Computed values

Formula; Symmetry; Case; Functional; Remark; Calculated smallest valence-to-conduction band gap at the same k-point [eV]; observed
ordered Ba₀.₅Ca₀.₅HfO₃; P4/mmm; -; HSE06@PBE; -; 5.540; -
MgCdHgSe₃; P3m1; (112̄0)-plane biaxial strain: +0.8%; DFT-LDA; doubtful: the gap is so narrow that the bands may be crossed or inverted; 0.044; -
In₂AlP₃; P3m1; -; GW (G0W0 from PBE); -; 1.898; -
CdZn₅O₆; P3m1; (0001)-plane biaxial strain: +1%; HSE06@PBE; -; 1.730; -
GaAl₂B₃N₆; P3m1; -; r2SCAN meta-GGA; -; 4.222; -
demicheleite-(Cl) (bismuth thiochloride); -; (001)-plane biaxial strain: +1.5%; PBE0@PBE; -; 3.132; unstrained BiSCl (Pnma): band gap = 1.89 eV (experimental value quoted from Springer Materials)
Ba₂LaNbO₆; Fm3̄m; -; r²SCAN0; -; 5.542; -
ordered W₀.₅Mo₀.₅O₃; P4/mmm; 15 GPa; LAK; -; 0.791; -
ordered Ga₀.₇₅In₀.₂₅P₀.₇₅Sb₀.₂₅; Pmm2; -; PBE+D2; -; 0.306; -
fluorite-type barium dichloride; -; -; PBE0@PBE; -; 7.710; -
In₃Ga₃PAs₅; Pmm2; -; PBEsol0; -; 1.514; -
ordered AlP₀.₆As₀.₄; R3m; -; GW (G0W0 from PBE); -; 2.998; -
GeSi₂; Imma; -; DFT (PBEsol); -; 0.846; -
β-Si3N4; P63/m; +2% biaxial strain in the (0001) plane, other dimensions held; DFT (PBE); -; 4.337; unstrained Si3N4 (cubic spinel, Fd-3m): band gap = 4.8 eV (powder, soft X-ray absorption and emission spectroscopy)
H₂CdO₂; -; freestanding sheet; r2SCAN meta-GGA; -; 2.888; -
In₂Ga₃YN₆; P3m1; -; DFT (PBEsol); -; 0.559; -
cuprite red copper oxide; -; 3 GPa; DFT (PBEsol); -; 0.604; Cu2O (Pn-3m) at ambient pressure: band gap = 2.1 eV (direct)
Cs₂Cu₂TiSe₄; P4₂/mcm; 1.5 GPa; DFT (PBEsol); -; 1.511; -
fluorite-type mercury difluoride; -; -; PBEsol+D3(BJ); -; 1.149; -
titanium(II) bromide; -; freestanding sheet, uniaxial ε = +2.4% along the shortest lattice translation; r2SCAN meta-GGA; -; 0.351; -
LaCN₂Cl; P2₁/m; (001)-plane biaxial strain: +4.5%; HSE06 hybrid DFT; -; 4.959; -
AgHF2; R-3m; at 12 GPa; HSE06@PBE; -; 3.734; -
KAgBrI; R3m; 0.5 GPa; HSE06@PBE; -; 3.346; -
tetragonal tungstia; P4/nmm; under uniaxial strain of +1.5% in the [001] direction; GW (G0W0 from PBE); -; 1.163; unstrained WO3 (P21/c): smallest direct gap = 3.5 eV (direct optical gap, photoelectrochemical)
ScIn3Ga2N6; Cm; -; DFT (PBEsol); -; 0.808; -
zinc-blende copper monobromide; -; -; PBE0; -; 2.388; band gap = 2.94 eV (cubic, 300 K, direct)
ordered W₀.₅Mo₀.₅Se₁.₇₅Te₀.₂₅; P3m1; -; HSE06@PBE; -; 1.856; -
rock-salt lead monotelluride; Fm3̄m; -; GW (G0W0 from PBE); -; 1.028; smallest direct gap = 0.32 eV (rocksalt, 300 K)
ordered CsPbCl₁.₅Br₁.₅; Pmm2; -; HSE06@PBE; -; 2.358; CsPbCl1.5Br1.5 (alloy, Pnma): band gap = 2.72 eV
cesium strontium bromide; P1; 4 GPa; GW (G0W0 from PBE); -; 6.661; -
ordered KCl₀.₅Br₀.₅; R3̄m; (0001)-plane biaxial strain: +2.25%; DFT (PBE); -; 4.694; -
alpha-quartz silicon(IV) oxide; P3₂21; -; rVV10; -; 5.729; SiO2 (P42/mnm): optical gap = 8.75 eV (single crystal, 290 K, optical absorption threshold)